First-principles data

According to HSE06@PBE, Li$_2$SbNbO$_6$ in No. 148 has a calculated band gap of 4.74 eV.
At the PBE0 level, H4InNF4 in I4/mcm (on the lattice of H4GaNF4) shows a calculated band gap of 6.98 eV.
According to r2SCAN meta-GGA, B4SbAs2P in P-42m has a calculated band gap of 1.05 eV.
At the DFT (PBE) level, In3Ga3N4As2 in P3m1 (+1.5% uniaxial strain along [0001]) shows a calculated band gap of 0.00 eV.
According to DFT (PBEsol), ordered Ti$_{0.5}$Zr$_{0.5}$O$_2$ in No. 65 has a calculated band gap of 2.11 eV. In experiments on Ti0.5Zr0.5O2 (alloy, Pbcn), the band gap is 3.65 eV (diffuse reflectance at room temperature).
At the optB86b-vdW level, Ge$_2$Sn$_5$C$_5$ in No. 156 (at 1 GPa) shows a calculated band gap of 0.00 eV.
According to DFT (PBEsol), CoAl$_2$O$_4$ in No. 227 (+3.6% biaxial strain in the (001) plane, other dimensions held) has a calculated band gap of 0.82 eV. When CoAl2O4 (Fd-3m) is measured, the band gap is 3.9 eV (powder, nanostructure, diffuse reflectance).
According to HSE06 hybrid DFT, PbPtHfO$_4$ in No. 107 has a calculated band gap of 1.90 eV.
At the HSE06@PBE level, WSO$_6$ in No. 99 shows a calculated band gap of 3.13 eV.
According to DFT (PBE), Co2PtPd in Cmmm (spins alternating (100) planes) has a calculated band gap of 0.00 eV.
At the DFT (PBEsol) level, AgCd$_2$AlO$_4$ in No. 10 shows a calculated band gap of 0.00 eV.
According to DFT (PBEsol), PdHgO2 in P21/c has a calculated band gap of 0.82 eV.
At the r2SCAN meta-GGA level, LaOI in P4/nmm shows a calculated band gap of 4.33 eV. Experimentally, it has an optical gap of 4.82 eV (powder, diffuse reflectance edge).
According to PBE0@PBE, CuPt-ordered Ga2PAs in R3m has a calculated band gap of 2.13 eV. Experiment gives GaP0.5As0.5 (alloy, F-43m) a band gap of 2.05 eV.
At the HSE06@PBE level, In3GaP4 in P-43m shows a calculated band gap of 1.56 eV. Experiment gives In0.75Ga0.25P (P63mc) a band gap of 1.6 eV (nanostructure, 10 K, photoluminescence assigned to band-to-band emission).
According to DFT (PBE), FeTeS in P21/c (+1% uniaxial strain along [010]) has a calculated band gap of 0.00 eV.
According to HSE06@PBE, MgCdZn$_2$O$_4$ in No. 8 has a calculated band gap of 2.33 eV.
At the DFT (PBEsol) level, ScPb$_2$BiO$_6$ in No. 123 shows a calculated band gap of 0.00 eV.
According to DFT-LDA, SnReS$_2$Se$_2$ in No. 187 has a calculated band gap of 0.00 eV.
According to RPBE, CoNi2Si6 in Immm (+1.5% biaxial strain in the (001) plane) has a calculated band gap of 0.00 eV.
At the HSE06@PBE level, CdSnO$_2$ in No. 6 shows a calculated band gap of 1.17 eV.
At the DFT-LDA level, FeTe in No. 67 (-2.4% biaxial strain in the (001) plane) shows a calculated band gap of 0.00 eV.
At the B3LYP level, Zn3SSeTe in No. 156 shows a calculated band gap of 1.57 eV.
According to HSE06@PBE, tetragonal BiOBr in No. 129 (+2.4% biaxial strain in the (001) plane) has a calculated band gap of 2.85 eV. As measured, unstrained BiOBr (P4/nmm) has a band gap of 2.65 eV (powder, diffuse-reflectance absorption edge).